Calculated properties

formula	symmetry	system	functional	result	experimental value
Co3Zn2	P3m1	Al substituting for Co (site 3 of 6), 5.56% Al	PBEsol	unit-cell edge length a 2.542 Å; lattice parameter c 20.55 Å; mean dopant–neighbour distance over the 12 closest atoms 2.546 Å; relative change in mean atomic volume 0.845 %	-
sodium yttrium sulfide (NaYS2)	R-3m, #166	-	PBE	unit-cell edge length a 3.982 Å; lattice parameter c 20.03 Å	a = 3.968, c = 19.89 Å (powder, diffraction)
zinc-blende GaP	F-43m	Se substituting for P, 1 in 16	PBE	unit-cell edge length a 5.537 Å; mean dopant–neighbour distance over the 4 closest atoms 2.564 Å; relative change in mean atomic volume 1.867 %	-
bcc iron	-	-	PBEsol	unit-cell edge length a 2.794 Å; calculated density 8.503 g cm⁻³; average nearest-neighbor distance ⟨dNN⟩ 2.420 Å; shortest interatomic contact 2.420 Å	a = 2.866 Å (bcc, polycrystal, 298 K, high-purity vacuum-melted iron), density = 7.87 g/cm³ (α, bcc, 298 K)
NiPdGe2	P21/m, #11	-	PBEsol	unit-cell edge length a 5.524 Å; unit-cell edge length b 3.510 Å; lattice parameter c 5.989 Å; calculated density 8.876 g cm⁻³; average nearest-neighbor distance ⟨dNN⟩ 2.388 Å; conventional unit cell angle β 90.30 °	-
Mo2MnMgN4	P-3m1, #164	Cu_Mg defect, site fraction 1/4	PBEsol	unit-cell edge length a 2.851 Å; lattice parameter c 10.63 Å; mean dopant–neighbour distance over the 6 closest atoms 2.210 Å; relative change in mean atomic volume -0.074 %	-
WSiC2	P3m1	-	PBEsol	unit-cell edge length a 3.087 Å; lattice parameter c 5.585 Å; calculated density 8.498 g cm⁻³; average nearest-neighbor distance ⟨dNN⟩ 1.929 Å; shortest interatomic contact 1.876 Å	-
PtPdS2	Pmmm, #47	P_S defect (next to 1 Pd and 3 Pt), x_P = 16.7%	PBE	unit-cell edge length a 3.505 Å; unit-cell edge length b 6.239 Å; lattice parameter c 10.50 Å; mean dopant–neighbour distance over the 4 closest atoms 2.308 Å; relative change in mean atomic volume 0.028 %	-
NiFe3O4	Pmmm, #47	(001) biaxial strain ε = +1% (a {110} plane of the underlying cubic structure)	PBEsol	unit-cell edge length a 3.035 Å; unit-cell edge length b 4.272 Å; lattice parameter c 5.869 Å	-
GaInSb2	P3m1, #156	-	PBE	unit-cell edge length a 4.531 Å; lattice parameter c 7.479 Å; calculated density 5.345 g cm⁻³; average nearest-neighbor distance ⟨dNN⟩ 2.744 Å; shortest interatomic contact 2.703 Å	-
GaInNAs	P3m1, #156	-	PBEsol	unit-cell edge length a 3.749 Å; lattice parameter c 12.43 Å	-
MoTiS4	P-6m2, #187	As_S defect (next to 3 Mo), site fraction 1/16	PBE+D3(BJ)	unit-cell edge length a 3.238 Å; lattice parameter c 11.64 Å; mean dopant–neighbour distance over the 3 closest atoms 2.555 Å; relative change in mean atomic volume -0.569 %	-
MoW2Ta2N5	P3m1, #156	-	PBEsol	unit-cell edge length a 2.885 Å; lattice parameter c 14.27 Å	-
Cd3MnTe4	Pmm2	-	r2SCAN	unit-cell edge length a 4.595 Å; unit-cell edge length b 9.194 Å; lattice parameter c 6.488 Å	-
MoYSe3	P3m1, #156	-	PBE+D3(BJ)	unit-cell edge length a 3.940 Å; lattice parameter c 9.514 Å; calculated density 5.474 g cm⁻³; average nearest-neighbor distance ⟨dNN⟩ 2.552 Å; average layer-to-layer distance 9.514 Å	-
Mo2TiWTe8	Pm, #6	-	PBE+D3(BJ)	unit-cell edge length a 6.413 Å; unit-cell edge length b 3.464 Å; lattice parameter c 13.11 Å; calculated density 8.259 g cm⁻³; average nearest-neighbor distance ⟨dNN⟩ 2.733 Å; conventional unit cell angle β 94.13 °	-
delta-molybdenum mononitride	P63mc, #186	-	PBE	unit-cell edge length a 5.750 Å; lattice parameter c 5.666 Å	a = 5.725, c = 5.608 Å (hexagonal, N superlattice)
RuAl2	Fddd	Si substituting for Al, 25% Si	r2SCAN	unit-cell edge length a 4.641 Å; unit-cell edge length b 7.965 Å; lattice parameter c 8.750 Å; mean dopant–neighbour distance over the 10 closest atoms 2.626 Å; relative change in mean atomic volume -1.935 %	-
Al2PAs	Cm, #8	Ga_Al defect (next to 1 As and 3 P), -3.6% biaxial strain in the (11-20) plane (cubic {110}), 1 in 18 substituted	PBEsol	unit-cell edge length a 6.581 Å; unit-cell edge length b 4.046 Å; lattice parameter c 6.583 Å; mean dopant–neighbour distance over the 4 closest atoms 2.372 Å; relative change in mean atomic volume -0.063 %	-
In2PAs	P-4m2, #115	-	r2SCAN	unit-cell edge length a 4.247 Å; lattice parameter c 6.005 Å	-
tetragonal barium peroxide	-	F_O defect, x_F = 10%	PBEsol	unit-cell edge length a 3.767 Å; average distance from the dopant site to its nearest neighbor 2.179 Å; relative change in mean atomic volume 2.207 %	-
alpha-PbO2-type germanium oxide	-	Ag_Ge defect, x_Ag = 25%	r2SCAN	unit-cell edge length a 4.402 Å; unit-cell edge length b 5.483 Å; lattice parameter c 4.886 Å; mean dopant–neighbour distance over the 6 closest atoms 2.056 Å; relative change in mean atomic volume 7.088 %	-
Zn2SSe	P3m1	under +1% of biaxial strain in the (0001) plane	PBE	unit-cell edge length a 3.985 Å; lattice parameter c 6.443 Å	-
rubidium fluorosulfite (RbSO2F)	P21/m, #11	H_O defect, x_H = 12.5%	r2SCAN	unit-cell edge length a 5.015 Å; unit-cell edge length b 5.599 Å; lattice parameter c 7.091 Å; average distance from the dopant site to its nearest neighbor 1.369 Å; relative change in mean atomic volume -0.410 %	-
BaAl4	I4/mmm	-	PBEsol	unit-cell edge length a 4.527 Å; lattice parameter c 11.24 Å; calculated density 3.534 g cm⁻³; average nearest-neighbor distance ⟨dNN⟩ 2.841 Å; shortest interatomic contact 2.663 Å	a = 4.54, c = 11.16 Å (body-centred tetragonal), density = 3.54 g/cm³ (X-ray density)
Pd3PtTe4	P-3m1	-	PBEsol	unit-cell edge length a 4.168 Å; lattice parameter c 11.22 Å; calculated density 10.07 g cm⁻³; average nearest-neighbor distance ⟨dNN⟩ 2.779 Å; shortest interatomic contact 2.773 Å	-
IrCo6	R-3	-	PBEsol	unit-cell edge length a 6.595 Å; lattice parameter c 6.100 Å; calculated density 11.84 g cm⁻³; average nearest-neighbor distance ⟨dNN⟩ 2.453 Å; average distance from Ir to its 12 nearest neighbors 2.508 Å	-
orthorhombic iron tetraboride	-	-	PBEsol	unit-cell edge length a 4.471 Å; unit-cell edge length b 5.266 Å; lattice parameter c 2.989 Å; calculated density 4.676 g cm⁻³; average nearest-neighbor distance ⟨dNN⟩ 1.759 Å; shortest interatomic contact 1.701 Å	a = 4.579, b = 5.298, c = 2.999 Å (orthorhombic Pnnm, single crystal X-ray diffraction, on the paper's own axes)
TiZrS4	Pmmn, #59	-	PBE	unit-cell edge length a 3.566 Å; unit-cell edge length b 4.956 Å	-
Sb2Se2Te	R3m, #160	Bi_Te defect, x_Bi = 14.3%	r2SCAN+D3(BJ)	unit-cell edge length a 4.106 Å; lattice parameter c 29.64 Å; mean dopant–neighbour distance over the 3 closest atoms 2.992 Å; relative change in mean atomic volume 0.213 %	-
RhLaGe3	I4mm, #107	-	PBE	unit-cell edge length a 4.461 Å; lattice parameter c 10.15 Å; calculated density 7.554 g cm⁻³; average nearest-neighbor distance ⟨dNN⟩ 2.604 Å; shortest interatomic contact 2.421 Å	a = 4.419, c = 10.049 Å (body-centred tetragonal, non-centrosymmetric, 300 K, powder XRD)
AlBNP	P-6m2, #187	Ti_Al defect, +1.5% biaxial strain in the (0001) plane (indexed on the ordered cell), 25% Ti doping	PBE+D3(BJ)	unit-cell edge length a 3.208 Å; lattice parameter c 6.113 Å; mean dopant–neighbour distance over the 3 closest atoms 1.899 Å; relative change in mean atomic volume -5.182 %	-